DFT results

Compound; Space group; System; Functional; Remark; Formation energy [eV/atom]; lab value
Sc3Sb2AsSe3Te6; -; sheet; PET-MAD-S 1.6 (machine-learned potential); -; -0.82; -
Cu3Au-type PtCu3; -; -; RPBE; doubtful: it includes the strain energy of another functional's geometry; -0.14; formation enthalpy = -43.2 kJ/mol
rhombohedral AlBN2; R3m; -; DFT-r2SCAN; -; -1.14; -
orthorhombic VTaP2; Imm2; -; rVV10; doubtful: it includes the strain energy of another functional's geometry; -0.73; -
KH2OBr2Cl; Pc; -; MACE-MPA-0 (machine-learned potential); -; -1.11; -
hexagonal AlNi; P6/mmm; -; DFT (LDA); -; -0.56; AlNi (Pm-3m): formation enthalpy = -118.5 kJ/mol (298 K)
orthorhombic Ni3Co2; Immm; -; DFT (LDA); doubtful: it includes the strain energy of another functional's geometry; 0.01; -
monoclinic NbTaAs2SbP; Cm; -; DFT-PBEsol; -; -0.48; -
rhombohedral InB2N3; R-3c; 2D sheet, 1L; rev-vdW-DF2; -; -0.52; -
chalcopyrite AlAgTe2; -; -; PET-OMAD-S (machine-learned potential); -; -0.28; -
monoclinic PtMoS3Se; Pm; -; optB88-vdW; doubtful: it includes the strain energy of another functional's geometry; -0.54; -
tetragonal Fe2Li2PAs; P4mm; -; DFT-PBE; doubtful: it includes the strain energy of another functional's geometry; -0.56; -
monoclinic NbTaLa2O8; P2; -; MACE-MPA-0 (machine-learned potential); -; -3.35; -
monoclinic AlGa5P2NAs3; Pm; -; PET-MAD-S 1.6 (machine-learned potential); -; -0.39; -
Cr2AsPS8; -; sheet; LAK; doubtful: it includes the strain energy of another functional's geometry; -0.55; -
MgBC; P-6m2; -; DFT-PBE; doubtful: it includes the strain energy of another functional's geometry; 0.00; -
orthorhombic Cs4PF; Pmn21; -; WC; -; -1.18; -
monoclinic Hg2ZnCd9S12; Cm; -; DFT-PBEsol; -; -0.56; -
orthorhombic CuLi2O2; Immm; -; DFT-PBE; -; -1.39; formation enthalpy = -1.613 eV/atom (powder, 298 K, oxide melt drop solution calorimetry)
trigonal PtSeTe; P3m1; -; PET-OMAD-S (machine-learned potential); -; -0.39; -
monoclinic VTiS4; P2/m; 2D sheet, 1L; MACE-MPA-0 (machine-learned potential); doubtful: it includes the strain energy of another functional's geometry; -1.05; -
alpha-GeSe; Pnma; -; DFT (LDA); doubtful: it includes the strain energy of another functional's geometry; -0.19; formation enthalpy = -50.3 kJ/mol (298.15 K)
tetragonal ZnPtZr2; P4mm; -; rVV10; -; -0.57; -
monoclinic GaAlIn3ScN6; Cm; -; DFT-PBE; -; -0.60; -